1. ScPo [P63/mmc]: PET-MAD-S 1.6 (machine-learned potential) mean atomic volume 27.9 Å³/atom; vs expt.: volume = 26.50 Å³/atom (diffraction)
2. CaPbHfNbO6 [P4/nmm]: PBEsol mean atomic volume 13.2 Å³/atom
3. La2Au6Al [P-3m1], uniaxial strain ε = -1.6% along [0001]: r²SCAN mean atomic volume 21.6 Å³/atom
4. Mn6NiBi2 [P-62m], -1% biaxial strain in the (10-10) plane: MACE-MPA-0 (machine-learned potential) mean atomic volume 16.9 Å³/atom